{"formula": "zinc germanium dinitride", "sg": "P-6m2", "case": "pressurized to 1.5 GPa", "xc": "vdW-DF-cx", "volume per atom [Å^3/atom]": 12.3, "experimental value": "ZnGeN2 (Pna21) at ambient pressure: volume = 11.40 Å³/atom (diffraction)"}